DFT results

Formula & Symmetry & Case & Functional & Remark & Computed bandgap [eV] & experiment \\
\hline
Mn5Co6Ga & Cmmm, #65 & - & HSE06 hybrid DFT & doubtful: the cell isn't fully relaxed & 0.00 & - \\
Cu3LaAs2 & P-3m1, #164 & - & r2SCAN meta-GGA & - & 0.00 & - \\
PtCuAl & Imma, #74 & at 5 GPa & r2SCAN meta-GGA & - & 0.00 & - \\
Ga2B2P3Sb & R3m, #160 & (0001) biaxial strain, ε = +4.5% & TPSSh & - & 0.74 & - \\
LiLuCl4 & I41/a, #88 & (100) biaxial strain, ε = -1.2% & HSE06 hybrid DFT & - & 6.21 & - \\
NiAgPt5 & R3m & - & SOGGA & - & 0.00 & - \\
CaMn2C2 & Fddd, #70 & ISPIN = 1 & optB88-vdW & - & 0.00 & - \\
B1 BeO & - & - & GW (G₀W₀@PBE) & - & 10.85 & BeO (wurtzite, P63mc): band gap = 10.6 eV \\
LaNiGa3 & I4mm, #107 & [001] axis strained uniaxially by +1.5% & HSE06 hybrid DFT & - & 0.00 & - \\
C9H8INO2S & P-1, #2 & at 6 GPa & r2SCAN50+SOC & - & 5.48 & - \\
stannite-type Cu2ZnSnS4 & - & under uniaxial strain of +2.25% in the [110] direction, other dimensions fixed & HSE06 hybrid DFT & - & 1.21 & - \\
ordered GaSe0.5S0.5 & Cm, #8 & - & GW (G₀W₀@PBEsol) & doubtful: the step to a band edge, which was taken from another method's bands, may not hold here & 2.06 & - \\
Sc2SeTe2 & R3m & +2.4% biaxial strain in the (0001) plane, other dimensions held & r2SCAN+rVV10 & - & 0.89 & - \\
Ga4NP2Sb & Pm, #6 & - & HSE06 hybrid DFT & - & 0.00 & - \\
InAl2B2Sb4P & Imm2, #44 & in the InAl2B2Sb4As lattice & optPBE-vdW & - & 0.43 & - \\
MgSc5Mn3Ni3 & Imm2 & - & HSE06 hybrid DFT & - & 0.00 & - \\
Ti3W & Immm, #71 & - & MN15-L & - & 0.00 & - \\
C16H4F10N4 & P-1, #2 & at 4 GPa & HSE06+D3(BJ) & - & 3.04 & - \\
Ir3B2 & Imma, #74 & - & vdW-DF3-opt1 & - & 0.00 & - \\
Cs2KRbMg2Cd2Sb4 & Fmm2, #42 & under uniaxial strain of +2.4% in the [100] direction, other dimensions fixed & M11 & - & 4.74 & - \\
Ta4Au & Fmmm, #69 & (001) biaxial strain, ε = +0.8% & DFT (PBEsol) & - & 0.00 & - \\
MnSn2TaO8 & Immm, #71 & - & HSEsol & - & 2.22 & - \\
CuAlSiTe4 & I-4 & -1% biaxial strain in the (001) plane & HSE06 hybrid DFT & - & 1.78 & - \\
K2NbVS4 & P-6m2 & - & HSE06 hybrid DFT & - & 0.39 & - \\
Rb2NiCl5 & I4mm, #107 & - & mTASK & - & 0.88 & - \\
MnFe8Ni3 & Pmmm, #47 & at 2.5 GPa & r2SCAN meta-GGA & - & 0.00 & - \\
B19 MoRh & - & [100] axis strained uniaxially by +1.2% & WC & - & 0.00 & unstrained MoRh (phase not stated): band gap = 0 eV (a metal, no gap) \\
InVO4 & Cmcm, #63 & (001) biaxial strain, ε = +2% & HSE06 hybrid DFT & - & 4.74 & - \\
Ti8SnGeN4O2 & Imm2, #44 & - & HSE06 hybrid DFT & - & 0.00 & - \\
B20-type MnGe & - & [001] axis strained uniaxially by -3% & HSE12s & - & 0.00 & unstrained MnGe (P213): band gap = 0 eV (a metal, no gap) \\
C16H20S2 & P-1, #2 & - & v2-sregTM & - & 2.60 & - \\
Mg3ScTe4 & Cmmm, #65 & in the Mg3YTe4 lattice & DFT (PBEsol) & - & 0.00 & - \\